Within vdW-DF2, B1 InN (remark: doubtful) is found to have a near-Fermi-level density of states (DOS, window half-width ≈ 0.2 eV) of 0.148 states/eV per atom.
Within DFT-LDA, Pb2Si3C3Sn2 [R3m] (on the lattice of Ge2Si3C3Sn2) is found to have a near-Fermi-level density of states (DOS, window half-width ≈ 0.2 eV) of 0.239 states/eV per atom.
Pb2HfNbO6 [P4/mmm, No. 123] ([110]–[001] shear strain: +4.5%) was studied in DFT (PBE), where its near-Fermi-level density of states (DOS, window half-width ≈ 0.2 eV) equals 0.330 states/eV per atom, its strain energy E_s equals 0.815 meV per atom and its shear stress component equals 1.300 GPa.
Within DFT (PBEsol), Mg2Ag3In3 [P-6m2, No. 187] is found to have a near-Fermi-level density of states (DOS, window half-width ≈ 0.2 eV) of 0.297 states/eV per atom.
Within PBE+D3(BJ), Pt3Ni2Ge2Si3 [Cmmm] is found to have a near-Fermi-level density of states (DOS, window half-width ≈ 0.2 eV) of 0.410 states/eV per atom.
Pt4GeSi3 [Pm] (-0.5% biaxial strain in the (010) plane) was studied in PW91, where its near-Fermi-level density of states (DOS, window half-width ≈ 0.2 eV) equals 0.227 states/eV per atom.
In2AlP3 [P-3m1] was studied in vdW-DF-cx, where its near-Fermi-level density of states (DOS, window half-width ≈ 0.2 eV) equals 0.502 states/eV per atom.
Within DFT-LDA, ZnPbS2 [P4mm] (at 3 GPa) (remark: doubtful) is found to have a near-Fermi-level density of states (DOS, window half-width ≈ 0.2 eV) of 0.163 states/eV per atom.
Within WC, Mn2P [P-62m, No. 189] (FM state) (remark: doubtful: the average over energy may be far from the value at the Fermi level itself, and can even change the other way) is found to have a near-Fermi-level density of states (DOS, window half-width ≈ 0.2 eV) of 0.919 states/eV per atom.
mäkinenite (NiSe) was studied in r2SCAN meta-GGA, where its near-Fermi-level density of states (DOS, window half-width ≈ 0.2 eV) equals 0.506 states/eV per atom.
Sc2CuO3S [P-6m2, No. 187] was studied in DFT (PBEsol), where its near-Fermi-level density of states (DOS, window half-width ≈ 0.2 eV) equals 0.348 states/eV per atom.
A two-dimensional (2D) nanosheet of TaNbS2Se2 was studied in DFT (PBE), where its near-Fermi-level density of states (DOS, window half-width ≈ 0.2 eV) equals 0.704 states/eV per atom.
Within DFT (PBEsol), InPS2 [P-6m2] is found to have a near-Fermi-level density of states (DOS, window half-width ≈ 0.2 eV) of 0.309 states/eV per atom and a mean Fermi velocity ⟨v_F⟩ of 6.807 10⁵ m/s.
NbMoCSi [R3m, No. 160] (-3.6% (11-20) biaxial strain) was studied in DFT-LDA, where its near-Fermi-level density of states (DOS, window half-width ≈ 0.2 eV) equals 0.743 states/eV per atom and its mean Fermi velocity ⟨v_F⟩ equals 3.712 10⁵ m/s.
TiTaSi4 [Amm2, No. 38] was studied in DFT (PBE), where its near-Fermi-level density of states (DOS, window half-width ≈ 0.2 eV) equals 0.417 states/eV per atom.
Within r2SCAN meta-GGA, In4P3As [R-3m] is found to have a near-Fermi-level density of states (DOS, window half-width ≈ 0.2 eV) of 0.457 states/eV per atom.
Within DFT (PBEsol), rock-salt CrN [Fm-3m] (remark: not the ground state) is found to have a near-Fermi-level density of states (DOS, window half-width ≈ 0.2 eV) of 1.244 states/eV per atom, a mean Fermi velocity ⟨v_F⟩ of 2.142 10⁵ m/s, a near-E_F spin polarization of 70.04 % and a maximum site-projected spin moment of 2.254 μ_B. In experiments on it, the ordered moment is 2.4 μB (for Cr, in the orthorhombic phase below the Néel point, by neutron diffraction).
Within DFT (PBE), CuS [P42/mmc, No. 131] (uniaxial strain ε = -1% along [110]) is found to have a near-Fermi-level density of states (DOS, window half-width ≈ 0.2 eV) of 0.398 states/eV per atom, a mean Fermi velocity ⟨v_F⟩ of 6.138 10⁵ m/s, a strain energy E_s of 0.066 meV per atom and a tension-positive uniaxial stress of -0.090 GPa.
antiperovskite Fe3RhN (-0.5% (001) biaxial strain) was studied in DFT-LDA, where its near-Fermi-level density of states (DOS, window half-width ≈ 0.2 eV) equals 1.169 states/eV per atom, its near-E_F spin polarization equals -17.18 % and its maximum site-projected spin moment equals 2.374 μ_B.
TiW4Ru5 [P4/mmm, No. 123] was studied in DFT (PBEsol), where its near-Fermi-level density of states (DOS, window half-width ≈ 0.2 eV) equals 0.830 states/eV per atom.
Within DFT-LDA, YMoSe3 [P3m1, No. 156] (uniaxial strain ε = -0.75% along [11-20]) is found to have a near-Fermi-level density of states (DOS, window half-width ≈ 0.2 eV) of 0.874 states/eV per atom and a maximum site-projected spin moment of 0.000 μ_B.
Within DFT (PBEsol), Ge2Ga2Te5 [P-3m1, No. 164] (+0.8% (0001) biaxial strain) (remark: doubtful) is found to have a near-Fermi-level density of states (DOS, window half-width ≈ 0.2 eV) of 0.374 states/eV per atom.
V2SSe3 [P3m1] (-1% biaxial strain in the (0001) plane) was studied in r2SCAN+rVV10, where its near-Fermi-level density of states (DOS, window half-width ≈ 0.2 eV) equals 0.135 states/eV per atom, its near-E_F spin polarization equals -31.70 % and its maximum site-projected spin moment equals 1.048 μ_B.
Within DFT-LDA, IrAuRuAl [Pmmm, No. 47] (under 9 GPa) is found to have a near-Fermi-level density of states (DOS, window half-width ≈ 0.2 eV) of 0.758 states/eV per atom and a mean Fermi velocity ⟨v_F⟩ of 4.178 10⁵ m/s.
In3PNSb [Imm2, No. 44] was studied in DFT (PBE), where its near-Fermi-level density of states (DOS, window half-width ≈ 0.2 eV) equals 0.248 states/eV per atom.
Cd4MnSe5 [R3m, No. 160] (under 2 GPa) was studied in DFT-LDA, where its near-Fermi-level density of states (DOS, window half-width ≈ 0.2 eV) equals 0.011 states/eV per atom and its maximum site-projected spin moment equals 4.657 μ_B.
Within DFT-LDA, Fe4Co [R-3m] (-3.6% biaxial strain in the (0001) plane) (remark: doubtful) is found to have a near-Fermi-level density of states (DOS, window half-width ≈ 0.2 eV) of 1.494 states/eV per atom.
Within optB86b-vdW, SnReS3Se [P3m1, No. 156] (uniaxial strain ε = +2.4% along [0001]) is found to have a near-Fermi-level density of states (DOS, window half-width ≈ 0.2 eV) of 0.513 states/eV per atom.
Ti2Ru3RhAl2 [P4/mmm, No. 123] (+2% biaxial strain in (001), no Poisson relaxation) was studied in DFT (PBEsol), where its near-Fermi-level density of states (DOS, window half-width ≈ 0.2 eV) equals 0.373 states/eV per atom, its strain energy E_s equals 15.88 meV per atom and its mean in-plane normal stress in the tension-positive convention equals 9.617 GPa.
Within PBE+U, InAg3O2 [R-3m, No. 166] is found to have a near-Fermi-level density of states (DOS, window half-width ≈ 0.2 eV) of 0.142 states/eV per atom.
CuO2 [Cmcm] was studied in DFT (PBE), where its near-Fermi-level density of states (DOS, window half-width ≈ 0.2 eV) equals 0.982 states/eV per atom.
CaCdSn2 [P4/mmm, No. 123] (+2.4% (001) biaxial strain) was studied in PBE+SOC, where its near-Fermi-level density of states (DOS, window half-width ≈ 0.2 eV) equals 0.425 states/eV per atom.